Simulation summary

Calculations on the point defect V_N^{0} (site 3 of 5) in rhombohedral InGa2Al2N5 (R3m, #160) (30-atom cell, chemical potentials of the pure elements) with MACE-MPA-0 (machine-learned potential) yield a formation energy E_f of 3.51 eV.
Calculations on a (0 1 0)-oriented monoclinic In2GaAl2P5 surface (Cm, #8) (t_film = 7.9 Å) with WC yield an ionization energy of 5.45 eV.
Calculations on In substituting for Si in FeB-type TiSi (Pnma) (1 in 16) with RPBE (remark: doubtful: it includes the strain energy of another functional's geometry) yield an energy of substitution of 2.44 eV.
Calculations on a (0 0 1)-oriented tetragonal Ti2NbN3 surface (I4/mmm, #139) (t_film = 6.5 Å) with PBE yield a DOS near EF (about ±0.2 eV) of 0.359 states/eV per atom.
Calculations on the point defect Bi_S in wurtzite cadmium(II) sulfide (1 out of 18) with PBEsol yield a total magnetic moment per cell of 1 Bohr magnetons and a largest single-site spin moment (m_max) of 0.186 Bohr magnetons.
With r²SCAN, we obtain for monoclinic Ti2N2O (Cc, #9) (remark: doubtful) an electron effective mass m* of 1.52 m_0.
Calculations on a (1 1 0)-oriented cubic PdAu surface (Pm-3m, #221) (t_film = 11.4 Å) with rev-vdW-DF2 (remark: doubtful) yield a DOS near EF (about ±0.2 eV) of 0.755 states/eV per atom.
Calculations on a sheet of monoclinic MgZnI4 (P2/m, #10) (1-layer-thick film) with PBE+D3(BJ) yield an energy of cleavage of 0.23 J m-2.
With PBEsol, we obtain for a (11-20)-oriented AlB2-type titanium diboride surface (t_film = 6.0 Å) a ⟨dNN⟩ of 1.913 Å, a height difference between the highest and lowest nuclei in the film of 4.548 Å and a minimum distance between any two atoms of 1.699 Å.
Calculations on m-zirconium oxide with LDA (remark: doubtful: it includes the strain energy of another functional's geometry) yield a formation enthalpy of -3.93 eV atom⁻¹. Measurements on it find a formation enthalpy of -1100.6 kJ/mol (monoclinic, 298 K).
With RPBE+D3, we obtain for a sheet of tetragonal stannous oxide (3L) a computed bandgap of 0.51 eV. Experiment gives SnO (P4/nmm) an optical gap of 4.2 eV (nanostructure, 1 layer, electron energy-loss onset).
Calculations on Mg3ZnTeSe3 (Imma) with PBEsol (remark: doubtful: the cell and its end members may not have kept one structure) yield an excess enthalpy over a mechanical mixture of Cmmm Mg3ZnTe4 and Cmmm Mg3ZnSe4 of 26.43 meV per atom.